DFT results

hexagonal tantalum nitride (TaN) [P6₃/mmc] | DFT (PBEsol) | theoretical bandgap energy: 0.00 eV [lab value: TaN (ε, hexagonal B35): band gap = 0 eV (a metal, no gap)]
orthorhombic Mg₃Hf₂TiIr₃Al₃ [Imm2], +1.5% (001) biaxial strain, out-of-plane dimension fixed | HSE06 hybrid DFT | theoretical bandgap energy: 1.43 eV
Mg3AgGa2Al3 [P-62m] | HSE06 hybrid DFT | DOS near E_F (about ±0.2 eV): 0.302 states/eV per atom
SnB2O3H2 [P31m], on the lattice of SnB2O3F2 | rVV10 | theoretical E_g (direct): 4.009 eV
tetragonal Fe₈Ga [I4/mmm] | PET-OMat-S (machine-learned potential) (remark: without LO-TO splitting) | highest optical phonon frequency at Γ: 294 cm-1
orthorhombic TiPt₄Al [Cmmm] | EAM (force field) (remark: doubtful: it relaxed to a cell whose proportions differ from the given one's by over 8%) | mean atomic volume: 15.5 Å^3/atom
monoclinic SrSb₂O₄ [C2/m] | rVV10 | bulk modulus: 28 GPa
SiGe [Amm2], +3% shear strain between [100] and [001] | revTPSS | theoretical E_g (direct): 0.403 eV
InGa3N3As [Cm], +3% biaxial strain in the (010) plane, other dimensions held | r2SCAN meta-GGA | average nearest-neighbor distance ⟨d_NN⟩: 2.072 Å | shortest bond length from As to its first coordination sphere: 2.375 Å | d_max from As to its first coordination shell: 2.592 Å
monoclinic Cs₃KAg₂As₂ [Pm] | HSE06 hybrid DFT | mean atomic volume: 36.1 Å^3/atom
YScAu2Ge2 [P3m1] | MACE-MPA-0 (machine-learned potential) | elastic constant C44: 48.27 GPa | ν_VRH: 0.299 | aggregate compressional wave velocity V_P: 3.844 km s⁻¹ | S-wave velocity of the polycrystalline material: 2.058 km s⁻¹ | Debye temperature from elastic constants: 251.8 K
tetragonal BaCa₃Ag₂ [P4mm] | HISS | theoretical bandgap energy: 0.00 eV
TeO2 [P212121] | r2SCAN meta-GGA (remark: without LO-TO splitting) | highest optical phonon frequency at Γ: 812 cm-1 [lab value: TeO2 (P43212): highest zone-centre phonon = 786 cm⁻¹ (single crystal, 85 K, Raman scattering)]
tetragonal MgZn₄Te₅ [I4̄] | PET-OMat-S (machine-learned potential) | E_form: -0.55 eV/atom
cubic MgInF₆ [Fm3̄m] | DFT-LDA | E_form: -2.61 eV/atom
Ga2Te2BrI [Cm] | DFT-LDA (remark: without LO-TO splitting) | highest optical phonon frequency at Γ: 279 cm-1
WMoO6 [R3m], -1% uniaxial strain along [0001] | AM05 | elastic strain energy: 0.719 meV per atom | uniaxial stress (+ tensile, − compressive): -1.453 GPa
Hf8CN [Fm-3m] | HSE06 hybrid DFT | mean atomic volume: 18.7 Å^3/atom
trigonal Ti₄Ga₂CN [P3̄m1] | DFT (PBEsol) | bulk modulus: 158 GPa
RbCdSbCl6 [P312] | DFT (PBEsol) | elastic constant C44: 5.96 GPa | ν_VRH: 0.341 | aggregate compressional wave velocity V_P: 2.621 km s⁻¹ | S-wave velocity of the polycrystalline material: 1.289 km s⁻¹ | Debye temperature from elastic constants: 135.1 K
trigonal SnSiC [P3̄m1] | PET-OMat-S (machine-learned potential) | E_form: 0.56 eV/atom
monoclinic SrCaAg₄S₄ [C2/m] | r2SCAN meta-GGA (remark: without LO-TO splitting) | highest optical phonon frequency at Γ: 270 cm-1
rhombohedral Ta₂VCo₃ [R3̄m] | r2SCAN+rVV10 | DOS near E_F (about ±0.4 eV): 1.006 states/eV per atom
rhombohedral ZnIn₂GeO₆ [R3] | DFT (PBEsol) | lowest ω_opt(Γ) (< 0 if imaginary): 103.7 cm-1 | relative permittivity ε_r (electronic contribution, averaged over directions): 4.876 | static refractive index n(0) averaged over directions: 2.208 | Δn (n_e − n_o): -0.057
cubic CuPbBi [F4̄3m] | optB88-vdW | mean atomic volume: 26.4 Å^3/atom
rhombohedral PdInO₂ [R3̄m] | DFT (PBEsol) | mean atomic volume: 13.9 Å^3/atom
orthorhombic KGaH₂ [Cmcm] | TM | m_e*: 0.14 m₀
Li5AgH4At2 [C222] | optB88-vdW (remark: doubtful) | m_e*: 0.66 m₀
cubic ScPdNiIn [F4̄3m] | HSE06 hybrid DFT | DOS near E_F (about ±0.2 eV): 0.419 states/eV per atom | Fermi velocity averaged over the Fermi surface: 7.511 10⁵ m/s | Hill shear modulus: 47.30 GPa | polycrystalline Young's modulus (Hill): 126.2 GPa | elastic constant C11: 164.7 GPa | elastic constant C12: 107.5 GPa
tetragonal MnCo₅Sb [P4/mmm] | r2SCAN meta-GGA (remark: doubtful: it relaxed to a cell whose proportions differ from the given one's by over 8%) | E_form: 0.17 eV/atom
orthorhombic WMoPt₂ [Pmmm] | HSE06 hybrid DFT | theoretical bandgap energy: 0.00 eV
hexagonal KNaS [P6₃/mmc] | MS2 | harmonic average of the effective mass of holes over crystal directions: 0.884 m₀